Calculated properties

Sc2YAlAs4 in Pmmm, at 5 GPa; GGA-PBEsol; volume: 19.5 Å³ per atom
HfZr4N5 in Immm; MACE-MPA-0 (machine-learned potential); volume: 12.1 Å³ per atom
PtHg4 in Im-3m; GGA-PBEsol; volume: 24.4 Å³ per atom [measured: volume 23.83 Å³/atom (diffraction)]
In3Ag5O4 in Cmmm, #65; GGA-PBE; volume: 17.7 Å³ per atom
Hf2MoRu3Si3 in Amm2; PET-OMAD-S (machine-learned potential); volume: 14.8 Å³ per atom
Y4Sb2Te3 in P-43m, #215, at 4 GPa; PET-OMat-S (machine-learned potential); volume: 36.5 Å³ per atom
NiO in R-3m, #166, +2% (11-20) biaxial strain; PET-OMat-S (machine-learned potential); volume: 9.7 Å³ per atom [measured: unstrained NiO (Fm-3m): volume 9.08 Å³/atom (diffraction)]
PtSe in P42/mmc; r²SCAN; volume: 21.6 Å³ per atom
GeSi9C2 in Pm, #6, +2% [100] uniaxial strain; PET-OMAD-S (machine-learned potential); volume: 16.4 Å³ per atom
CoNiIn2 in P4/mmm, #123, -1.6% (001) biaxial strain; GGA-PBEsol; volume: 14.7 Å³ per atom
YScInN3 in Imm2, #44; PET-OMAD-S (machine-learned potential); volume: 12.7 Å³ per atom
NbWMo2 in P2/m, #10, -2% (001) biaxial strain; PET-OMat-S (machine-learned potential); volume: 16.1 Å³ per atom
InGa3N4 in Cm, -1% biaxial strain in the (100) plane; CHGNet 0.3.0 (machine-learned potential); volume: 12.6 Å³ per atom
NaH4BO4 in P21/c, #14, at 1 GPa; PBE+D3(BJ); volume: 8.3 Å³ per atom [measured: NaH4BO4 (P21/c) at ambient pressure: volume 8.88 Å³/atom (diffraction)]
NbMoS4 in P-6m2, #187, +0.75% [11-20] uniaxial strain; PBE+D3(BJ); volume: 18.0 Å³ per atom
MoSeS in C2/m, #12; r2SCAN+D3(BJ); volume: 19.2 Å³ per atom
TiO2(B); rigid-ion Morse (force field) (remark: doubtful: it relaxed to a cell whose proportions differ from the given one's by over 8%); volume: 12.2 Å³ per atom [measured: TiO2 (P42/mnm): volume 10.39 Å³/atom (diffraction)]
CaZrBi2 in R-3m; GGA-PBE; volume: 30.3 Å³ per atom
Ni8In2As in P4/mmm; GGA-PBE; volume: 13.1 Å³ per atom
NiZnSn2 in P-3m1, #164, at 5 GPa; LDA; volume: 17.3 Å³ per atom
CdMn3Te4 in R3m, #160; SevenNet-0 (machine-learned potential); volume: 33.3 Å³ per atom
B1 NaI; PBE+D3; volume: 32.7 Å³ per atom [measured: volume 33.90 Å³/atom (diffraction)]
NiMn2S4 in Fd-3m, #227; PET-OMat-S (machine-learned potential); volume: 15.7 Å³ per atom
greenockite (CdS), -1% (0001) biaxial strain; MACE-MPA-0 (machine-learned potential); volume: 26.0 Å³ per atom [measured: unstrained CdS (P63mc): volume 25.12 Å³/atom (diffraction)]